hexagonal V$_{3}$Mo$_{3}$Ge$_{2}$Si (space group P$\bar{6}$2m) by hybrid DFT (HSE06) → cell volume per atom 14.2 Å3/atom
EuGe2-type BaSi$_{2}$, -2.25% (11$\bar{2}$0) biaxial strain by r²SCAN+SOC → cell volume per atom 24.7 Å3/atom [experimental value: unstrained BaSi2 (P-3m1): volume 25.20 Å³/atom (diffraction)]
triclinic Cu$_{3}$V$_{2}$O$_{8}$ (space group P$\bar{1}$) by DFT (r2SCAN) → cell volume per atom 11.9 Å3/atom [experimental value: volume 11.98 Å³/atom (diffraction)]
trigonal PtAg (space group P$\bar{3}$m1) by optPBE-vdW → cell volume per atom 16.7 Å3/atom
TiAl3 (space group Fmmm) by hybrid DFT (HSE06) → cell volume per atom 15.7 Å3/atom
tetragonal TiVC$_{2}$ (space group P4/mmm) by GFN1-xTB (tight binding) → cell volume per atom 9.0 Å3/atom
rhombohedral BiGeTe$_{2}$ (space group R$\bar{3}$m) by MACE-MPA-0 (machine-learned potential) → cell volume per atom 30.5 Å3/atom
K2NiF4-type Rb2MgF4 (space group I4/mmm), +1% uniaxial strain along [100] by hybrid DFT (HSE06) → cell volume per atom 16.6 Å3/atom
orthorhombic BaSrSn$_{2}$S$_{6}$ (space group Amm2) by DFT (PBEsol) → cell volume per atom 23.2 Å3/atom
LaNi3Cu2 (space group P6/mmm) by PET-OMat-S (machine-learned potential) → cell volume per atom 14.7 Å3/atom
trigonal ordered ZnS$_{0.875}$Se$_{0.125}$ (space group P3m1) by Stillinger-Weber (force field) → cell volume per atom 20.2 Å3/atom
tetragonal GaNbO$_{4}$ (space group I$\bar{4}$) by DFT (r2SCAN) → cell volume per atom 24.9 Å3/atom [experimental value: GaNbO4 (C2): volume 12.59 Å³/atom (diffraction)]
monoclinic Fr$_{4}$Ag$_{3}$AuS$_{4}$ (space group C2/m) by DFT (r2SCAN) → cell volume per atom 35.7 Å3/atom
rhombohedral LiH (space group R3m), -4.5% (0001) biaxial strain by TPSSh → cell volume per atom 7.0 Å3/atom [experimental value: unstrained LiH (Fm-3m): volume 8.45 Å³/atom (diffraction)]
fluorite TiO2 (space group Fm-3m) by DFT (PBEsol) → cell volume per atom 9.1 Å3/atom [experimental value: TiO2 (P42/mnm): volume 10.39 Å³/atom (diffraction)]
tetragonal HfGaAl$_{2}$ (space group P4/mmm) by hybrid DFT (HSE06) → cell volume per atom 16.9 Å3/atom
trigonal Ru$_{7}$Al$_{2}$ (space group P$\bar{3}$m1) by PET-OMat-S (machine-learned potential) → cell volume per atom 14.0 Å3/atom
trigonal In$_{2}$Se (space group P$\bar{3}$m1) by MACE-MPA-0 (machine-learned potential) → cell volume per atom 28.6 Å3/atom
chalcopyrite AgAlTe$_{2}$, uniaxially strained by +0.8% along [110] by PET-OMAD-S (machine-learned potential) → cell volume per atom 30.1 Å3/atom [experimental value: unstrained AgAlTe2 (I-42d): volume 29.31 Å³/atom (diffraction)]
tetragonal Hf$_{2}$MnFeRu$_{4}$ (space group I4/mmm) by r²SCAN+rVV10 → cell volume per atom 15.0 Å3/atom
tetragonal BeTe (space group P4$_{2}$/mnm) by DFT (PBEsol) → cell volume per atom 23.2 Å3/atom
monoclinic Ti$_{2}$Ta$_{5}$W (space group C2) by DFT (r2SCAN) → cell volume per atom 17.4 Å3/atom
rhombohedral CsGeBr$_{3}$ by DFT (PBEsol) → cell volume per atom 33.1 Å3/atom
SrCu2Te2 (space group Fmmm) by DFT (PBEsol) → cell volume per atom 23.4 Å3/atom